DFT results

Within PBE+U, InFe3O6 (space group C2/m) is found to have an atomic volume of 12.4 Å3/atom.
CdZnO2 (space group Pmc21) was studied in PET-OMat-S (machine-learned potential), where its atomic volume equals 14.6 Å3/atom.
2H-copper indium oxide (space group P63/mmc) (-3.6% biaxial strain in the (0001) plane) was studied in LDA, where its atomic volume equals 12.6 Å3/atom. In the lab, unstrained CuInO2 (R-3m) shows a volume of 13.60 Å³/atom (diffraction).
CoPt2Ni3Si6 (space group P4mm) was studied in PBEsol, where its atomic volume equals 12.4 Å3/atom.